compound  space group  case  functional  result  observed
C₃₀H₁₂O₄  P1̄  at 4 GPa  SCC-DFTB+LJ (tight binding)  calculated minimum vertical band gap 1.571 eV  C30H12O4 (P-1): optical gap = 2.2 eV (film, UV-vis absorption onset)
PbCdSn₂Te₄  P2/m  -  r2SCAN-L  average volume per atom 32 Å^3/atom  -